- NbPtS4 (P2/m): PBE+D3(BJ) volume 18.8 Å^3/atom
- Ag2CdSiSe4 (I-4): PBE+D3(BJ) volume 25.5 Å^3/atom
- WNiAl3 (I4mm), at 2.5 GPa: rev-vdW-DF2 volume 13.8 Å^3/atom
- Ta2NbAsO10 (Pm), at 5 GPa: PBE volume 13.2 Å^3/atom
- ErMnBC (P41): PBE volume 13.1 Å^3/atom
- CdSnSi2O7 (C2): PBE volume 12.4 Å^3/atom
- Pt2Ag2AlAs (P4mm): PBEsol volume 16.8 Å^3/atom
- GaAl2AsSb2 (Cm): PBEsol volume 26.7 Å^3/atom
- ZrPb (Pnma): PBEsol volume 23.7 Å^3/atom
- AlBP2 (P-4m2): PBE volume 16.1 Å^3/atom
- Sn2GeSi (Pmm2): PET-OMat-S (machine-learned potential) volume 28.9 Å^3/atom
- In3GaO6 (R-3), R-3 order with 12% unlike pairs: r2SCAN+D3(BJ)-ATM volume 11.9 Å^3/atom
- PbCdSTe (P4/mmm): rSCAN volume 28.0 Å^3/atom
- mercury(II) hexafluorosilicate (HgSiF6) (P4/mmm): PBE+D3(BJ) volume 18.9 Å^3/atom
- BiSbSeTe2 (Cm): PET-MAD-S 1.6+D3(BJ) (machine-learned potential) volume 32.0 Å^3/atom
- TaMo2N3 (P63/mmc): PBEsol volume 10.1 Å^3/atom
- MoNbS4 (Cmmm): PET-OMat-S (machine-learned potential) volume 19.5 Å^3/atom
- bismuth selenide (Bi2Se3) (Pnma), at 1.5 GPa: GFN1-xTB (tight binding) volume 24.6 Å^3/atom [experiment: Bi2Se3 (Pnma) at ambient pressure: volume = 28.11 Å³/atom (diffraction)]
- Ti2Au3In3 (Amm2), at 4.5 GPa: PBEsol volume 17.7 Å^3/atom
- In7GaP6As2 (Pm): MACE-MPA-0+D3(BJ) (machine-learned potential) volume 25.8 Å^3/atom
- MgZn2O3 (C2), C2 order with 50% unlike pairs: PBE volume 12.3 Å^3/atom
- cubic CaVO3 (Pm-3m): MACE-MPA-0 (machine-learned potential) volume 11.5 Å^3/atom
- Ba2TiVS6 (P-3m1), +0.75% biaxial strain in the (11-20) plane: CHGNet 0.3.0 (machine-learned potential) volume 23.0 Å^3/atom
- Co3Pd (Imm2), -2% uniaxial strain along [100]: MEAM (force field) volume 12.3 Å^3/atom
- AlB3As4 (P-6m2): MACE-MPA-0+D3(BJ) (machine-learned potential) volume 21.4 Å^3/atom
- MgLaTl (P-62m), +0.8% uniaxial strain along [11-20]: PET-OMAD-S (machine-learned potential) volume 27.5 Å^3/atom [experiment: unstrained MgLaTl (P-62m): volume = 28.07 Å³/atom (diffraction)]
- TiWPtAl (P4mm): PBE volume 15.5 Å^3/atom
- KSnPBr2 (P-6m2): PBE volume 33.6 Å^3/atom
- InGaAsSb (Pmm2): PBEsol volume 28.4 Å^3/atom
- antimony pentafluoride (SbF5) (P6_3/mmc): r2SCAN+D3(BJ) (remark: doubtful) volume 15.7 Å^3/atom
- CdHgTe2 (P3m1): Stillinger-Weber (force field) volume 33.8 Å^3/atom
- NiCu2 (I4/mmm): MEAM (force field) volume 11.5 Å^3/atom